{"formula": "MgCdPbGeO6", "sg": "R3", "xc": "mBJ", "electron effective mass [m0]": 0.33}
{"formula": "Cd3S2Te", "sg": "P3m1", "case": "-2% biaxial strain in the (0001) plane", "xc": "LDA", "remark": "without LO-TO splitting", "top zone-centre optical mode [cm-1]": 305}
{"formula": "WP", "sg": "P-6m2", "xc": "r2SCAN", "minimum optical phonon frequency ω_min at the Γ point (imaginary modes negative) [cm-1]": 394.6}
{"formula": "Na2LaYO4", "sg": "C2/m", "case": "-1% uniaxial strain along [100]", "xc": "LDA (VWN)", "hole effective mass mh* harmonically averaged over directions [m0]": 1.462}
{"formula": "PtPdNi2Si4", "sg": "Pm", "xc": "PBEsol", "V/N [Å³/atom]": 13.3}
{"formula": "ScInGaN3", "sg": "C2/m", "xc": "PBE", "crystal density [g/cm^3]": 6.562, "average distance from each atom to its closest neighbor [Å]": 2.195, "unit-cell edge length a [Å]": 5.537, "lattice constant b [Å]": 9.608, "lattice parameter c [Å]": 5.483, "lattice angle β of the conventional cell [°]": 109.6}
{"formula": "rhombohedral Bi2Se3", "sg": "R-3m", "case": "+1.6% biaxial strain in the (0001) plane", "xc": "PBE+D3(BJ)", "remark": "without LO-TO splitting", "top zone-centre optical mode [cm-1]": 173, "experiment": "unstrained Bi2Se3 (rhombohedral alpha, R-3m): highest zone-centre phonon 172 cm⁻¹ (single crystal, Raman spectroscopy)"}
{"formula": "h-BN", "sg": "P63/mmc", "case": "uniaxial strain ε = +1.2% along [1-100]", "xc": "rev-vdW-DF2", "theoretical Eg (direct) [eV]": 3.476, "experiment": "BN (hexagonal (layered), P63/mmc): smallest direct gap 6.42 eV (film, 300 K, photocurrent excitation spectroscopy)"}
{"formula": "CoFe", "sg": "Cmmm", "xc": "vdW-DF", "N(E) within ~0.2 eV of EF [states/eV per atom]": 0.858, "avg. Fermi velocity vF [10⁵ m/s]": 3.586, "spin polarization ratio near the Fermi energy [%]": -66.44, "largest on-site spin moment [μ_B]": 2.566, "experiment": "Fe0.5Co0.5 (alloy): ordered moment 2.9 μB (for Fe, neutron diffraction)"}
{"formula": "wurtzite MgSe", "xc": "PET-OMat-S (machine-learned potential)", "V/N [Å³/atom]": 27.0}
{"formula": "ScBi2FeO6", "sg": "R3", "case": "+2.25% biaxial strain parallel to (0001)", "xc": "HSE06", "remark": "not the ground state", "theoretical VBM–CBM gap [eV]": 3.48}
{"formula": "NaYAsBr", "sg": "R3m", "case": "8 GPa", "xc": "BLYP", "theoretical VBM–CBM gap [eV]": 1.97}
{"formula": "Cd3In2SnO8", "sg": "Cm", "xc": "LAK", "V/N [Å³/atom]": 14.8}
{"formula": "ordered Ga0.8Al0.2P0.2As0.8", "sg": "Cm", "case": "+2.25% biaxial strain parallel to (001)", "xc": "PBEsol", "electron effective mass [m0]": 0.05}
{"formula": "ordered W0.75Mo0.25Si2", "sg": "C2/m", "case": "uniaxial strain ε = -2.25% along [100]", "xc": "PBEsol", "theoretical VBM–CBM gap [eV]": 0.00}
{"formula": "CoNiGeSi", "sg": "P21/m", "case": "+1% biaxial strain parallel to (010)", "xc": "MACE-MPA-0 (machine-learned potential)", "elastic strain energy [meV per atom]": 0.995, "half-trace of the in-plane stress tensor (compression negative) [GPa]": 1.236}
{"formula": "ordered Sn0.5Ge0.5O", "sg": "P4mm", "xc": "PBE", "hole effective mass mh* harmonically averaged over directions [m0]": 1.152}
{"formula": "β-InSe", "case": "+1.6% (0001) biaxial strain, out-of-plane dimension fixed", "xc": "r2SCAN+D4", "elastic strain energy [meV per atom]": 4.204, "half-trace of the in-plane stress tensor (compression negative) [GPa]": 1.359}
{"formula": "ordered AlP0.75As0.25", "sg": "Cm", "case": "+2.4% biaxial strain parallel to (001)", "xc": "GW (G0W0 from PBE)", "theoretical Eg (direct) [eV]": 2.266}
{"formula": "PbZrO3", "sg": "Pm-3m", "case": "at 5 GPa", "xc": "rVV10", "compression modulus [GPa]": 180, "experiment": "PbZrO3 (orthorhombic (I), Pbam) at ambient pressure: bulk modulus 154 GPa (K0' fixed at 4, Birch-Murnaghan fit, X-ray diffraction)"}
{"formula": "Tl2MnCoI6", "sg": "P-3m1", "xc": "PBE", "unit-cell edge length a [Å]": 7.969, "lattice parameter c [Å]": 6.793, "crystal density [g/cm^3]": 5.707, "average distance from each atom to its closest neighbor [Å]": 2.958}
{"formula": "Ti3NiSi4", "sg": "Pm", "xc": "PBE", "N(E) within ~0.2 eV of EF [states/eV per atom]": 0.486}
{"formula": "Rb3TaNb2O9", "sg": "Cm", "xc": "LDA", "V/N [Å³/atom]": 12.8}
{"formula": "BiSbSTe2", "case": "sheet", "xc": "PBE+SOC", "remark": "doubtful", "IP [eV]": 5.83}
{"formula": "hexagonal GaP", "xc": "r2SCAN", "V/N [Å³/atom]": 20.3, "experiment": "GaP (F-43m): volume 20.24 Å³/atom (diffraction)"}
{"formula": "calcite-type NaNO3", "case": "+0.75% biaxial strain parallel to (11-20)", "xc": "PET-OMAD-S (machine-learned potential)", "V/N [Å³/atom]": 12.6, "experiment": "unstrained NaNO3 (R-3c): volume 12.50 Å³/atom (diffraction)"}
{"formula": "Li4RuIrO6", "sg": "C2", "xc": "PET-OMat-S+D3(BJ) (machine-learned potential)", "V/N [Å³/atom]": 8.8}
{"formula": "SI", "sg": "Aea2", "case": "fixed SBr cell", "xc": "r2SCAN+rVV10", "electron effective mass [m0]": 0.55}
{"formula": "rock-salt YS", "sg": "Fm-3m", "xc": "PBE", "C44 [GPa]": 22.26, "νH": 0.303, "longitudinal sound speed in the polycrystalline material [km s⁻¹]": 5.640, "transverse sound velocity vt of the polycrystalline aggregate [km s⁻¹]": 2.999, "elastic Debye temperature θD [K]": 361.0, "experiment": "C44 30 GPa, Poisson's ratio 0.284 (single crystal, isotropic average of ultrasonic single-crystal elastic constants), longitudinal speed of sound 5794 m/s, or 5.794 km/s (NaCl type, polycrystal), transverse speed of sound 3.181 km/s (single crystal, isotropic average of ultrasonic single-crystal elastic constants), Debye temperature 387 K (NaCl structure, from elastic constants)"}
{"formula": "CuAlAsCl", "sg": "R3m", "case": "+2.4% biaxial strain parallel to (0001)", "xc": "PBEsol", "unit-cell edge length a [Å]": 4.049, "lattice parameter c [Å]": 18.57, "crystal density [g/cm^3]": 3.796, "average distance from each atom to its closest neighbor [Å]": 2.325, "shortest Al–X distance (X in the first shell) [Å]": 2.346, "maximum distance from Al to its first-shell neighbors [Å]": 2.431}
{"formula": "Hf3WSi8", "sg": "Amm2", "xc": "r2SCAN", "crystal density [g/cm^3]": 8.358, "average distance from each atom to its closest neighbor [Å]": 2.533, "unit-cell edge length a [Å]": 7.197, "lattice constant b [Å]": 3.623, "lattice parameter c [Å]": 14.38, "mean Hf-site bond distance (CN = 10) [Å]": 2.764}
{"formula": "Mg2PBr", "sg": "P-6m2", "xc": "MACE-MPA-0+D3(BJ) (machine-learned potential)", "E_f [eV atom⁻¹]": -0.81}